SevenNet-0 (machine-learned potential) run on MgO₂Zn (P3m1), +3% (0001) biaxial strain finished: mean atomic volume = 12.6 Å³/atom
GGA-PBEsol run on F₂Fe (P4₂/mnm) finished: mean atomic volume = 11.6 Å³/atom [measured: volume 12.17 Å³/atom (diffraction)]
GGA-PBEsol run on Al₂N₃Y (C2/c) finished: mean atomic volume = 10.6 Å³/atom
r²SCAN run on CaS₂Se₂Sn₃ (P4/mmm), -1% (001) biaxial strain finished: mean atomic volume = 25.2 Å³/atom
PET-OMAD-S (machine-learned potential) run on Ti4W3IrSi8 (Pm), at 4 GPa finished: mean atomic volume = 13.8 Å³/atom
GGA-PBEsol run on antifluorite Na₂O, +0.8% (110) biaxial strain finished: mean atomic volume = 14.2 Å³/atom [measured: unstrained Na2O (Fm-3m): volume 14.25 Å³/atom (diffraction)]
r²SCAN run on InN₃ScY (I4mm) finished: mean atomic volume = 13.0 Å³/atom
WC run on As₃Ga₂In₂Sb (R3m), -1.5% [0001] uniaxial strain finished: mean atomic volume = 27.3 Å³/atom
PBE+D3 run on PbSiP2 (P3m1), +0.8% biaxial strain in the (0001) plane finished: mean atomic volume = 26.6 Å³/atom
GGA-PBE run on HfO₆PbSr₂ (P4/mmm) finished: mean atomic volume = 14.9 Å³/atom
PET-OMat-S (machine-learned potential) run on Mg₃Si₂Y (P6/mmm) finished: mean atomic volume = 20.6 Å³/atom
rev-vdW-DF2 run on AlCNbTi (P6̄m2), +1.6% (0001) biaxial strain finished: mean atomic volume = 14.4 Å³/atom